Simulation summary

Within r2SCAN meta-GGA, Cd3Mg2Se2Te3 [Imm2] (at 2 GPa) is found to have a cell volume per atom of 30.5 Å³/atom. Within r2SCAN meta-GGA, Zn6S3Te2Se [C2] is found to have a cell volume per atom of 22.9 Å³/atom. NbRb3SeTe3 [R3m] (ε_biax = +1.2% in the (0001) plane) was studied in PET-MAD-S 1.6 (machine-learned potential), where its cell volume per atom equals 42.4 Å³/atom. CsRbTe2 [Pmc21] (+1% biaxial strain in the (001) plane) was studied in DFT-LDA, where its cell volume per atom equals 38.9 Å³/atom. InB4N5 [Imm2] (at 4.5 GPa) was studied in r2SCAN meta-GGA, where its cell volume per atom equals 7.3 Å³/atom. Within r2SCAN meta-GGA, AlCuCoTi [Pmmm] is found to have a cell volume per atom of 12.8 Å³/atom. ZrBaN2 [I-42d] was studied in GGA-PBEsol, where its cell volume per atom equals 19.0 Å³/atom. TaHfN [Pmn21] was studied in SOGGA, where its cell volume per atom equals 13.8 Å³/atom. When ZnS (P63mc) is measured, the volume is 19.71 Å³/atom (8-layer polytype, diffraction). 8H-zinc(II) sulfide was studied in PET-OMAD-S (machine-learned potential), where its cell volume per atom equals 19.2 Å³/atom. Within r2SCAN meta-GGA, PbSnCa6NF [F-43m] is found to have a cell volume per atom of 23.6 Å³/atom. When Br (Cmce) is measured, the volume is 31.89 Å³/atom (5 K, diffraction). Within rVV10, elemental bromine [R-3m] is found to have a cell volume per atom of 33.7 Å³/atom. Ga3In2N5 [Imm2] was studied in PET-MAD-S 1.6 (machine-learned potential), where its cell volume per atom equals 12.9 Å³/atom. Cd5S2Se3 [R3m] (ε_biax = -0.5% in the (0001) plane) was studied in r2SCAN meta-GGA, where its cell volume per atom equals 27.3 Å³/atom. Within r2SCAN meta-GGA, In5NP4 [R3m] (uniaxially strained by +3% along [0001]) is found to have a cell volume per atom of 24.0 Å³/atom. Within r2SCAN meta-GGA, FeSi-type RuSi [P213] is found to have a cell volume per atom of 13.0 Å³/atom. Within HSE06+D3(BJ), Ti2SiAsTe2 [P-4m2] is found to have a cell volume per atom of 18.9 Å³/atom. Within HSE06 hybrid DFT, CuBaBSe3 [C2/m] (at 6 GPa) is found to have a cell volume per atom of 21.6 Å³/atom. HgZnCdSe3 [Cc] (-1% uniaxial strain along [010]) was studied in r2SCAN meta-GGA, where its cell volume per atom equals 26.7 Å³/atom. NbTa2Si [Ama2] was studied in PET-MAD-S 1.6 (machine-learned potential), where its cell volume per atom equals 16.7 Å³/atom. Within DFT-LDA, RhCaN [P42/mmc] is found to have a cell volume per atom of 15.0 Å³/atom. Within HSE06 hybrid DFT, Cu3Pt2Mo3 [P-4m2] is found to have a cell volume per atom of 14.1 Å³/atom. Within SevenNet-l3i5 (machine-learned potential), Ti2HfScC4 [P2/m] is found to have a cell volume per atom of 11.4 Å³/atom. In the lab, EuAuGe (Imm2) shows a volume of 22.27 Å³/atom (diffraction). Within PET-OMat-S (machine-learned potential), EuAuGe [P-6m2] (remark: doubtful: it relaxed to a cell whose proportions differ from the given one's by over 8%) is found to have a cell volume per atom of 23.8 Å³/atom. Within rVV10, AlSe2 [C2/m] is found to have a cell volume per atom of 23.2 Å³/atom.